DFT results

Within DFT (PBEsol), AgZr$_{2}$Y$_{2}$ (space group I4/mmm) is found to have a V/N of 23.9 A^3/atom.
Within PET-OMat-S (machine-learned potential), RuAu (space group Fddd) is found to have a V/N of 15.6 A^3/atom.
Within r2SCAN+D3(BJ)-ATM, TiSn (space group Pnma) is found to have a V/N of 19.9 A^3/atom.
Nb$_{3}$TiC$_{2}$P$_{2}$ (space group P3m1) was studied in r2SCAN meta-GGA, where its V/N equals 13.4 A^3/atom.
Ga$_{3}$InP$_{2}$As$_{2}$ (space group P3m1) (at 4 GPa) was studied in r2SCAN meta-GGA, where its V/N equals 21.8 A^3/atom.
rock-salt CaO (space group Fm-3m) was studied in r2SCAN meta-GGA, where its V/N equals 13.9 A^3/atom. Measurements on CaO (Fm-3m) find a volume of 13.91 Å³/atom (diffraction).
Within PET-OMat-S (machine-learned potential), yttrium dialuminide (YAl$_{2}$) (space group P6/mmm) is found to have a V/N of 21.0 A^3/atom.
Within r2SCAN meta-GGA, In$_{4}$Sb$_{3}$P (space group Cm) (-1% uniaxial strain along [001]) is found to have a V/N of 32.6 A^3/atom.